Simulation summary

ferroelectric LiNbO3 (R3c) by GGA-PBEsol → lattice parameter a 5.133 Å, c 13.81 Å, ρ<sub>calc</sub> 4.674 g/cm³, mean distance to the closest neighbouring atom 1.917 Å, mean nearest-neighbour (NN) distance of lithium for a coordination number of 6 2.144 Å [experimental value: a = 5.15, c = 13.863 Å (ferroelectric, single crystal, 298 K), density = 4.64 g/cm³ (trigonal, X-ray density)]
AgTlO2 (R-3m) by r²SCAN → lattice parameter a 3.427 Å, c 19.20 Å, ρ<sub>calc</sub> 8.782 g/cm³, mean distance to the closest neighbouring atom 2.123 Å, smallest interatomic separation 2.071 Å [experimental value: a = 3.568, c = 18.818 Å (3-layer polytype, powder)]
Pd4In3Al (R3) by r²SCAN → lattice parameter a 7.360 Å, c 8.721 Å
ordered TiIn<sub>0.5</sub>Ga<sub>0.5</sub> (No. 123) by r²SCAN → lattice parameter a 2.900 Å, c 8.172 Å